DFT results

Formula; Space group; Case; Functional; Remark; Result; observed
TiS2; P-3m1, #164; (0001)-plane biaxial strain: +1.5%; PBE+D3(BJ); -; "⟨vF⟩ 2.997 10⁵ m/s; E_strained − E_unstrained 3.733 meV per atom; avg. in-plane stress (+ = tension) 2.447 GPa"; -
AuSb2; Fm-3m, #225; -; LDA; -; "⟨vF⟩ 11.45 10⁵ m/s; elastic modulus C11 103.3 GPa; elastic modulus C12 82.35 GPa; elastic modulus C44 -6.00 GPa"; -
GaAl; R-3m; +3% biaxial strain in the (10-10) plane; r2SCAN+rVV10; doubtful; ⟨vF⟩ 14.98 10⁵ m/s; -
MgHfZr2; Pmm2, #25; -; PBE; doubtful; ⟨vF⟩ 1.972 10⁵ m/s; -
rhombohedral Sb; -; P = 8 GPa; LDA; -; ⟨vF⟩ 6.893 10⁵ m/s; -
InAl2; I4/mmm, #139; P = 12 GPa; PBEsol; doubtful; ⟨vF⟩ 11.73 10⁵ m/s; -
ZrN; P6_3/mmc, #194; -0.75% axial strain in the [11-20] direction; AM05; doubtful; ⟨vF⟩ 4.835 10⁵ m/s; -
Ag3Pt; Pm-3m; -; revPBE; -; ⟨vF⟩ 8.600 10⁵ m/s; -
hcp Al; P63/mmc; -; WC; doubtful; ⟨vF⟩ 14.81 10⁵ m/s; -
Ti2CrPt; Fm-3m; -; LDA (VWN); -; ⟨vF⟩ 3.025 10⁵ m/s; -
MgPb; Pmma, #51; (001)-plane biaxial strain: +3%; PBEsol; doubtful; "⟨vF⟩ 10.70 10⁵ m/s; E_strained − E_unstrained 9.433 meV per atom"; -
Na2CdPb; F-43m, #216; -; PBE; doubtful; ⟨vF⟩ 7.351 10⁵ m/s; -
AuAgPdSn; P3m1; -; PBEsol; doubtful; ⟨vF⟩ 7.080 10⁵ m/s; -
full-Heusler Co2FeSi; -; -; RPBE; -; "⟨vF⟩ 3.384 10⁵ m/s; largest on-site spin moment 2.865 Bohr magnetons"; ordered moment = 2.6 μB (L2_1 full Heusler, for Fe, 300 K, XMCD at L2)
Al2Ir; P4/mmm; -; WC; doubtful; ⟨vF⟩ 8.379 10⁵ m/s; -
AgGaOS; P3m1, #156; -; r2SCAN; doubtful; ⟨vF⟩ 2.556 10⁵ m/s; -
Cd; Fm-3m, #225; -; r2SCAN; doubtful; ⟨vF⟩ 14.95 10⁵ m/s; -
atokite (Pd3Sn); -; using the Pd3Ga cell parameters; PBE; -; ⟨vF⟩ 2.705 10⁵ m/s; -
Ta3Ge; Pm-3m, #221; -; LDA; doubtful; ⟨vF⟩ 3.525 10⁵ m/s; -
alpha-Co; P6_3/mmc, #194; +3.6% biaxial strain parallel to (0001), zero out-of-plane strain; r2SCAN; doubtful; ⟨vF⟩ 3.339 10⁵ m/s; -
NiAl3; Cmmm; -; AM05; doubtful; ⟨vF⟩ 6.447 10⁵ m/s; -
Se; Pmma, #51; (100)-plane biaxial strain: +2.4%; PBEsol; doubtful; ⟨vF⟩ 11.66 10⁵ m/s; -
LaPb3; Pm-3m; on the lattice of LaSn3; PBE; doubtful; ⟨vF⟩ 5.359 10⁵ m/s; -
NbVN2; P-6m2, #187; -; PBEsol; -; ⟨vF⟩ 2.389 10⁵ m/s; -